Simulation summary

potassium gold carbide KAuC$_{2}$ in No. 131, -1.2% biaxial strain in the (001) plane
functional: r2SCAN+rVV10
elastic strain energy: 5.359 meV atom⁻¹
avg. in-plane stress (+ = tension): -3.108 GPa

FeCo4Mn in P6/mmm, -2.4% uniaxial strain along [0001]
functional: OFR2
remark: doubtful
magnetic moment per atom: 0.7 μ_B/atom

ordered Mg$_{0.25}$Zn$_{0.75}$Se$_{0.75}$Te$_{0.25}$ in No. 156
functional: LDA
computed smallest direct gap: 0.408 eV

barium gold phosphide Ba$_{2}$AuP in No. 225
functional: PBEsol+D3
formation energy per atom: -0.9 eV per atom

hafnium platinum silicide HfPtSi in No. 216, at 2.5 GPa
functional: r2SCAN
a-axis lattice constant: 6.035 angstrom
D$_{calc}$: 12.14 g/cm^3
mean nearest-neighbour distance: 2.613 angstrom
shortest Hf–neighbor distance in the first coordination shell: 2.613 angstrom
maximum first-shell bond length around hafnium: 2.613 angstrom
volumetric change: -1.359 %

CdO in F-43m, at 3 GPa
functional: PET-OMat-S (machine-learned potential)
directionally averaged lattice thermal conductivity κ$_{L}$ at room temperature: 16.65 W m-1 K-1
isotopically pure lattice thermal conductivity κ$_{pure}$ at room temperature, averaged over x, y and z: 17.43 W m-1 K-1

francium copper chloride Fr$_{2}$CuCl$_{5}$ in No. 123
functional: AM05
magnetic moment per atom: 0.1 μ_B/atom

lithium zirconium iodide Li$_{2}$ZrI$_{6}$ in No. 148
functional: PET-OMAD-S+D3(BJ) (machine-learned potential)
remark: without LO-TO splitting
ω$_{max}$(Γ): 283 cm^-1

barium scandium zirconium oxide Ba$_{3}$Sc$_{2}$ZrO$_{9}$ in No. 164
functional: HSE06
V/N: 15 A^3/atom

ordered Ta$_{0.2}$Nb$_{0.8}$N in No. 187
functional: PET-MAD-S 1.6 (machine-learned potential)
shear modulus (VRH average): 205.7 GPa
Young's modulus (Voigt–Reuss–Hill average): 491.8 GPa
c$_{11}$: 510.2 GPa
c$_{12}$: 140.8 GPa
c$_{13}$: 113.8 GPa
c$_{33}$: 676.4 GPa

intermetallic NiAgIn$_{4}$ in No. 123
functional: HISS
V/N: 22 A^3/atom

thallium zinc fluoride TlZnF$_{3}$ in No. 221
functional: HSE06
computed band-gap energy: 5.1 eV

intermetallic Zr$_{2}$TiZn in No. 131, on the lattice of Zr2TiAu
functional: r2SCAN
mean density of states in a window of roughly ±0.2 eV centred on E$_{F}$: 0.980 states/eV per atom

silver boride Ag$_{2}$B in No. 194
functional: optPBE-vdW
V/N: 15 A^3/atom

LiSrCuF6 in P312, +1.5% uniaxial strain along [1-100]
functional: SevenNet-0 (machine-learned potential)
elastic strain energy: 0.336 meV atom⁻¹
applied uniaxial stress (σ > 0 for tension): 0.505 GPa

cesium silver fluoride CsAg$_{2}$F$_{3}$ in No. 71
functional: HSE06
computed band-gap energy: 2.4 eV

Fr$_{2}$AgAsCl$_{6}$ in No. 225, -2.4% biaxial strain in the (001) plane
functional: r2SCAN
elastic strain energy: 5.696 meV atom⁻¹
avg. in-plane stress (+ = tension): -1.426 GPa

intermetallic ZrIrRhIn in No. 119
functional: PBEsol+DMFT
largest long-lived d-shell local moment in the paramagnetic state: 0.040 Bohr magnetons
instantaneous d-shell moment (maximum over sites): 1.192 Bohr magnetons
mass enhancement m*/m: 1.039

strontium magnesium sulfide SrMg$_{2}$S$_{3}$ in No. 164
functional: r2SCAN
V/N: 21 A^3/atom

tantalum titanium germanide TaTiGe$_{2}$ in No. 10
functional: HSE06
remark: without LO-TO splitting
ω$_{max}$(Γ): 303 cm^-1

nickel zinc silicide NiZn$_{2}$Si in No. 119
functional: PBEsol
frequency of the lowest Γ-point optical mode (negative values denote imaginary frequencies): 130.8 cm^-1

ordered Sr$_{0.5}$Ca$_{0.5}$CuSi in No. 99
functional: PBEsol
K$_{0}$: 56 GPa

silver gallium telluride in No. 5
functional: HSE06
computed band-gap energy: 0.5 eV
measured: AgGaTe2 (I-42d): band gap = 1.36 eV

intermetallic BaPt$_{2}$Au$_{3}$ in No. 65
functional: r2SCAN
mean density of states in a window of roughly ±0.4 eV centred on E$_{F}$: 0.316 states/eV per atom
maximum phonon frequency at Γ (simulation cell): 182.2 cm^-1
mixing enthalpy with respect to P6/mmm BaPt$_{5}$ and P6/mmm BaAu$_{5}$: -47.55 meV atom⁻¹